Computed values

HSE06 run on tetragonal AgBiSTe (space group P4/nmm) finished: calculated band gap = 0.00 eV
r2SCAN run on Pt4Pd4Bi (space group I4/mmm), (100) surface, 8.5 Å film finished: mean nearest-neighbor separation = 2.713 Å, distance between the top and bottom atomic planes of the slab = 7.042 Å, min. internuclear distance = 2.667 Å
B1WC run on monoclinic lanthanum vanadate (space group P21/c) finished: calculated largest energy gap near the Fermi level = 5.130 eV, calculated energy gap between occupied and unoccupied states = 5.130 eV [measured: optical gap = 3.4 eV (roughly, from a Tauc plot that assumes an indirect gap, at room temperature, by diffuse reflectance, on a polycrystal)]
PBEsol run on NiSn, (11-20) film, about 14 Å thick, with Ge for the outermost Sn finished: WF = 4.60 eV
r2SCAN run on MnFe14Zn (space group Cmmm) (remark: doubtful: the cell may not be fully relaxed) finished: cell length a = 5.770 Å, unit-cell edge length b = 8.087 Å, length of lattice vector c = 8.068 Å
r2SCAN run on rhombohedral Ca6Cu14MgZn2Ag (space group R3m) finished: density of states N(E) averaged over approximately EF ± 0.4 eV = 0.448 states/eV per atom, excess enthalpy over a mechanical mixture of R-3m Ca3Cu7MgZn and R-3m Ca3Cu7ZnAg = -1.864 meV/atom
r2SCAN run on CdHg2Zn2S5 (space group R3m), In substituting for Cd, 1 in 4 finished: energy of substitution = 0.71 eV
HSE06 run on cubic MnIrCoAl (space group F-43m) finished: density of states N(E) averaged over approximately EF ± 0.2 eV = 0.443 states/eV per atom, spin polarisation in the vicinity of the Fermi level = -42.69 %, largest local magnetic moment (spin contribution) = 3.747 Bohr magnetons
HSE06 run on InGeTe3 (space group P21/m), (010) surface, 6.4 Å film finished: WF = 5.55 eV
HSE06+D3 run on monoclinic Zr3S3Se2Te (space group Cm), atomically thin sheet, 2-layer slab (remark: doubtful) finished: ionization energy = 5.54 eV
HISS run on orthorhombic CoCuInBi (space group Pmc21), (010) surface plane, 16.4-Å-thick slab finished: density of states N(E) averaged over approximately EF ± 0.2 eV = 0.379 states/eV per atom
r2SCAN run on monoclinic Y8Zn2In (space group C2/m), (110) surface plane, 9.6-Å-thick slab finished: mean nearest-neighbor separation = 3.012 Å, distance between the top and bottom atomic planes of the slab = 8.992 Å, min. internuclear distance = 2.849 Å
PBEsol run on Pt (space group I4/mmm), Au substituting for Pt, 1 in 32 finished: energy of substitution = 0.39 eV
r2SCAN run on tetragonal LaPdZnGa2 (space group I-4m2), (100) surface plane, 4.3-Å-thick slab finished: density of states N(E) averaged over approximately EF ± 0.2 eV = 0.749 states/eV per atom
PBEsol run on CaIrGaAl (space group R3m) finished: cell volume per atom = 20.4 Å³/atom
PBEsol run on trigonal Hf3NbAl2C2 (space group P3m1), (11-20) surface plane, 6.4-Å-thick slab finished: density of states N(E) averaged over approximately EF ± 0.2 eV = 0.595 states/eV per atom
PBEsol+D3 run on rhombohedral cesium hexafluoroaurate (space group R-3m), (11-20) surface plane, 8.1-Å-thick slab finished: surface energy per unit area = 0.23 J/m²
r2SCAN run on Heusler LiNi2Ge (space group Fm-3m), Co on the Ni site, site fraction 1/16 finished: density of states N(E) averaged over approximately EF ± 0.4 eV = 0.577 states/eV per atom
r²SCAN+D3(BJ) run on triclinic bismuth monobromide (space group P-1), Se on the Bi site (site 3 of 4), site fraction 1/16 finished: cell length a = 4.317 Å, unit-cell edge length b = 6.960 Å, length of lattice vector c = 19.41 Å, mean distance between the dopant and its 3 nearest neighbours = 2.801 Å, relative change in volume per atom = -1.259 %
MS1 run on monoclinic La2NiZnO6 (space group C2/m), neutral H interstitial defect, periodic cell with 40 atoms finished: net spin magnetization integrated over the cell = 0.999 Bohr magnetons, largest local magnetic moment (spin contribution) = 0.830 Bohr magnetons
MACE-MPA-0 (machine-learned potential) run on Ta5Nb6Pd (space group Immm) finished: min. optical phonon freq. at Γ (imag. as negative) = 87.37 cm⁻¹
r²SCAN+SOC run on tetragonal Ba2ScPd4Sb3 (space group P-4m2), Bi on the Sb site (5-fold site), doped with 6.67% bismuth finished: density of states N(E) averaged over approximately EF ± 0.4 eV = 0.533 states/eV per atom
vdW-DF3-opt2 run on SnTe2 (space group Pa-3), (110) surface, 10.6 Å film finished: calculated band gap = 0.50 eV
HSEsol run on Hf6ZnSn2, thin (10-10)-oriented layer, thickness t ≈ 13 Å (ordered-cell indices) finished: WF = 4.12 eV
HSE06 run on MnFe2Ga (space group Fm-3m), (110) surface, 6.0 Å film (remark: not the ground state) finished: calculated band gap = 0.00 eV
vdW-DF run on tetragonal MgTaNi2 (space group P4/mmm), Nb on the Ta site, site fraction 1/8 finished: density of states N(E) averaged over approximately EF ± 0.4 eV = 0.711 states/eV per atom
r²SCAN+rVV10 run on tetragonal Pt2NiCu3 (space group I41/amd) finished: density of states N(E) averaged over approximately EF ± 0.4 eV = 0.836 states/eV per atom
HSE06 run on orthorhombic CrSeI (space group Pmmn), atomically thin sheet, thickness 1 layer finished: total magnetic moment per atom = 1.00 μB/atom
HSE06 run on NbW3S3Se5 (space group Pm), neutral Nb interstitial, 24-atom cell (remark: doubtful: the cells may differ in a second way, such as a distortion that only some of them made, so their differences needn't come from the stated change) finished: density of states N(E) averaged over approximately EF ± 0.4 eV = 0.210 states/eV per atom
HSE06 run on orthorhombic Cd3S2Se (space group Fdd2), (010) surface plane, 18.8-Å-thick slab finished: mean nearest-neighbor separation = 2.541 Å, distance between the top and bottom atomic planes of the slab = 17.26 Å, min. internuclear distance = 2.462 Å
r2SCAN run on LaPd2Al3 (space group P6/mmm), In substituting for Al, 11.1% In finished: cell length a = 5.521 Å, length of lattice vector c = 4.289 Å, mean distance between the dopant and its 8 nearest neighbours = 2.810 Å, relative change in volume per atom = 2.084 %
PBEsol run on hexagonal Zr4AuSnC2 (space group P-6m2), neutral Zr monovacancy (site 2 of 2), periodic cell with 32 atoms finished: density of states N(E) averaged over approximately EF ± 0.4 eV = 0.482 states/eV per atom